First-principles data

According to AM05, Ti₂Rh [I4/mcm, no. 140] has an electronic density of states near the Fermi level (within about 0.4 eV) of 1.493 states/eV per atom.
According to DFT-r2SCAN, K₂WBr₃Cl₃ [Fmm2, no. 42] (remark: doubtful) has an electronic density of states near the Fermi level (within about 0.4 eV) of 0.779 states/eV per atom.
According to DFT-PBE, substitutional Sn on the Pb site (Sn_Pb) in PdPb₂ [I4/mcm, no. 140] (1 in 16) has an electronic density of states near the Fermi level (within about 0.4 eV) of 0.489 states/eV per atom.
According to TPSS, ordered TiSi₀.₅Ge₀.₅ [Cmmm, no. 65] has an electronic density of states near the Fermi level (within about 0.4 eV) of 0.605 states/eV per atom.
At the PBE+D3(BJ) level, Ga substituting for Ge (next to 2 Ge and 2 Si) in Ge2Si4C [Cm] (25% Ga) shows an electronic density of states near the Fermi level (within about 0.4 eV) of 0.119 states/eV per atom.
At the GFN1-xTB (tight binding) level, a neutral W-on-Nb antisite (W_Nb) in NbWS₄ [P-6m2, no. 187] (24-atom cell) shows an electronic density of states near the Fermi level (within about 0.4 eV) of 0.384 states/eV per atom.
At the DFT-r2SCAN level, spinel FeCr₂S₄ [Fd-3m, no. 227] shows an electronic density of states near the Fermi level (within about 0.4 eV) of 0.372 states/eV per atom, a near-EF spin polarization of 99.25 % and a maximum local spin moment of 3.260 Bohr magnetons. Experimentally, it has an ordered moment of 4.2 μB (powder, for Fe, neutron diffraction).
According to DFT-PBEsol, substitutional O on the N site (O_N) in TiN (25% O) has an electronic density of states near the Fermi level (within about 0.4 eV) of 0.461 states/eV per atom.
According to DFT-r2SCAN, substitutional In on the Si site (In_Si) (5-fold site) in LaPt₂Si₂ [Cmme, no. 67] (1 in 12) has an electronic density of states near the Fermi level (within about 0.4 eV) of 0.436 states/eV per atom.
According to DFT-PBE, ordered Ta₀.₅Nb₀.₅ [Pm-3m, no. 221] has an electronic density of states near the Fermi level (within about 0.4 eV) of 1.373 states/eV per atom and a mixing energy relative to Ta and Nb in the Im-3m structure of -2.279 meV/atom.
According to DFT-PBE, substitutional In on the Si site (In_Si) (site 4 of 4) in Ir₂PtPdSi₄ [Pm, no. 6] (12.5% In) has an electronic density of states near the Fermi level (within about 0.4 eV) of 0.181 states/eV per atom.
At the DFT-PBEsol level, a neutral vacant Ru site (Va_Ru) in LiRuIn₂ [Fm-3m, no. 225] (32-atom cell) shows an electronic density of states near the Fermi level (within about 0.4 eV) of 0.439 states/eV per atom.
According to LDA (VWN), substitutional Al on the Ga site (Al_Ga) in A15 Nb₃Ga (12.5% Al) has an electronic density of states near the Fermi level (within about 0.4 eV) of 1.275 states/eV per atom.
According to DFT-r2SCAN, TiFe [Pm-3m, no. 221] has an electronic density of states near the Fermi level (within about 0.4 eV) of 0.261 states/eV per atom.
At the GFN1-xTB (tight binding) level, a neutral Pt-on-Se antisite (Pt_Se) (site 2 of 4) in ordered PtS₀.₄Se₁.₆ [P-3m1, no. 164] (45-atom cell) shows an electronic density of states near the Fermi level (within about 0.4 eV) of 0.319 states/eV per atom.
At the DFT-r2SCAN level, TaNbCN [Pmm2, no. 25] shows an electronic density of states near the Fermi level (within about 0.4 eV) of 0.506 states/eV per atom.
At the DFT-PBE level, the (010) surface of orthorhombic NiGe [Pnma] (5.2 Å film) shows an electronic density of states near the Fermi level (within about 0.4 eV) of 0.574 states/eV per atom.
According to DFT (LDA), Mo₂Ta₂S₇Se [P3m1, no. 156] (remark: doubtful) has an electronic density of states near the Fermi level (within about 0.4 eV) of 0.340 states/eV per atom.
At the r2SCAN+D3(BJ)-ATM level, a neutral vacant I site (Va_I) in La₂Al₂I [P6₃/mmc, no. 194] (40-atom cell) shows an electronic density of states near the Fermi level (within about 0.4 eV) of 0.480 states/eV per atom.
According to DFT-PBEsol, substitutional In on the Si site (In_Si) (site 5 of 5) in W₃GeSi₅ [Cm, no. 8] (1 in 15) has an electronic density of states near the Fermi level (within about 0.4 eV) of 0.192 states/eV per atom.
According to rSCAN, a neutral vacant Hf site (Va_Hf) (6-fold site) in Hf₂Zr₂CN₂ [R3m, no. 160] (28-atom cell) has an electronic density of states near the Fermi level (within about 0.4 eV) of 0.438 states/eV per atom.
According to DFT-PBE, Sc₃B₅As₈ [Pm, no. 6] has an electronic density of states near the Fermi level (within about 0.4 eV) of 0.274 states/eV per atom.
According to vdW-DF-cx, substitutional In on the W site (In_W) (site 1 of 2) in WSiC₂ [P3m1, no. 156] (1 in 8) has an electronic density of states near the Fermi level (within about 0.4 eV) of 0.297 states/eV per atom.
At the DFT-PBEsol level, In substituting for Pb (next to 10 Pb and 2 Sb) in Pb4Sb [P-1] (1 in 28) (remark: doubtful: the cells may differ in a second way, such as a distortion that only some of them made, so their differences needn't come from the stated change) shows an electronic density of states near the Fermi level (within about 0.4 eV) of 0.551 states/eV per atom.